Calculated properties

Formula	Symmetry	System	Method	Remark	Result	measured
tetragonal Zr2CN	P4/mmm, tetragonal	neutral Zr vacancy (next to 2 C and 4 N), 32-atom supercell, referenced to the pure elements	r2SCAN+SOC	doubtful: it includes the strain energy of another functional's geometry	formation energy E_f 4.92 eV	-
monoclinic ordered Si1.5Ge1.5N4	Pm, monoclinic	-	DFT-LDA	doubtful: it includes the strain energy of another functional's geometry	formation energy -0.97 eV/atom	-
orthorhombic PtSi	Pnma	Au substituting for Pt, 1 in 16	r2SCAN meta-GGA	-	density of electronic states g(E) within roughly 0.4 eV on either side of the Fermi level 0.243 states/eV per atom	-
tetragonal MgO	P4_2/mnm, tetragonal	-	HSE06@PBE	-	calculated widest gap in the density of states around E_F 5.051 eV; calculated HOMO-LUMO gap 5.051 eV	MgO (rock salt, Fm-3m): band gap 7.7 eV
orthorhombic ordered Sc0.75In0.25N	Cmmm, orthorhombic	neutral Sc vacancy (site 1 of 2), 32-atom supercell, referenced to the pure elements	GGA-PBEsol	-	formation energy E_f 9.31 eV	-
alpha-Pt2Si	-	-	GGA-PBEsol	-	a-axis length 3.930 Å; unit cell dimension c 5.942 Å	a = 3.933, c = 5.91 Å (α, ZrH2 type, at 34 at.% Si)
Pb2AlTaO6	P4/mmm	N substituting for O (next to 1 Al and 1 Ta), 1 in 18	GGA-PBE	-	a-axis length 3.973 Å; unit cell dimension c 7.987 Å; avg. dopant–NN distance (2 neighbors) 2.026 Å; relative change in mean atomic volume 0.308 %	-
hexagonal BP	P6_3/mmc, hexagonal	-	r2SCAN+rVV10	-	average volume per atom 16.3 Å³ per atom	BP (F-43m): volume 11.68 Å³/atom (diffraction)
NiCuAl2	P4/mmm	-	WC	-	density of electronic states g(E) within roughly 0.2 eV on either side of the Fermi level 0.230 states/eV per atom	-
1T-PtSe2	P-3m1, trigonal	atomically thin sheet, 1 layer thick	DFT-LDA	-	E_vac − E_VBM 5.90 eV	-
orthorhombic Nb2WMoS8	Pmm2, orthorhombic	neutral Mo antisite on the S site (site 4 of 4), 24-atom supercell, referenced to the pure elements	r2SCAN+rVV10	-	formation energy E_f 3.97 eV	-
cubic Y3ScCu4	Im-3m, cubic	Sc-site Sr, site fraction 1/4	GGA-PBE	-	a-axis length 6.917 Å; avg. dopant–NN distance (8 neighbors) 3.216 Å; relative change in mean atomic volume 2.481 %	-
cubic perovskite BaMoO3	Pm-3m	neutral Ba-on-Mo antisite, 35-atom cell, from the pure elements	GGA-PBEsol	-	formation energy E_f 2.43 eV	-
tetragonal PtNiGa2	P4/mmm, tetragonal	(1 1 0) slab, 4.2 Å thick film	GGA-PBEsol	-	average nearest-neighbor distance ⟨d_NN⟩ 2.525 Å; height difference between the highest and lowest nuclei in the film 2.319 Å; minimum interatomic distance 2.496 Å	-
SiGe	R-3m	(11-20) surface, 4.0 Å film, hydrogen-capped	GGA-PBE	-	E_vac − E_VBM 5.04 eV	-
diamond cubic Si	Fd-3m, cubic	(0 0 1) slab, 8.2 Å film with H-terminated surfaces	vdW-DF-cx	-	calculated lowest direct bandgap 1.483 eV	bulk Si (Fd-3m): smallest direct gap 3.4 eV (300 K)